Calculated properties

MACE-MPA-0 (machine-learned potential) run on Cd₂HfSnO₆ in No. 146 finished: average volume per atom = 13 Å3/atom
SevenNet-l3i5 (machine-learned potential) run on Na₂PdF₆ in No. 164 finished: average volume per atom = 13 Å3/atom
rigid-ion Morse (force field) run on MgAl₂O₄ spinel, +1.6% uniaxial strain along [110] finished: average volume per atom = 9 Å3/atom [experimental value: unstrained MgAl2O4 (Fd-3m): volume 9.42 Å³/atom (diffraction)]
r²SCAN run on RbInS2 in I-4m2 finished: average volume per atom = 28 Å3/atom [experimental value: RbInS2 (C2/c): volume 29.33 Å³/atom (diffraction)]
PET-OMat-S+D3(BJ) (machine-learned potential) run on Mg₂Cd₃Se₅ in No. 119, -0.5% biaxial strain in the (001) plane finished: average volume per atom = 27 Å3/atom
r²SCAN run on CdHgZn₂Se₄ in No. 156, at 4 GPa finished: average volume per atom = 24 Å3/atom
r2SCAN+D3(BJ) run on SnZrI₆ in No. 148 finished: average volume per atom = 40 Å3/atom
GGA-PBEsol run on Ti₂In₂N in No. 166 finished: average volume per atom = 16 Å3/atom
HSE run on fluorite-type PtSn₂ in No. 225 finished: average volume per atom = 22 Å3/atom [experimental value: volume 22.25 Å³/atom (diffraction)]
MACE-MPA-0 (machine-learned potential) run on InAl₂N₃ in No. 156, +1.5% uniaxial strain along [0001] finished: average volume per atom = 12 Å3/atom
HSE run on HP-Bi₂O₃ in No. 159 finished: average volume per atom = 16 Å3/atom [experimental value: Bi2O3 (P-421c): volume 16.88 Å³/atom (diffraction)]
GGA-PBEsol run on Sn₂Ge₃ in No. 160 finished: average volume per atom = 27 Å3/atom
r²SCAN run on LiLaNCl in R3m finished: average volume per atom = 20 Å3/atom
GGA-PBEsol run on WTaAl₁₀ in No. 149 finished: average volume per atom = 16 Å3/atom
EAM (force field) run on Ti₂W₃ in No. 166, +3% biaxial strain in the (0001) plane finished: average volume per atom = 17 Å3/atom
GGA-PBEsol run on Ga₄AlP₃NSb in No. 8 finished: average volume per atom = 19 Å3/atom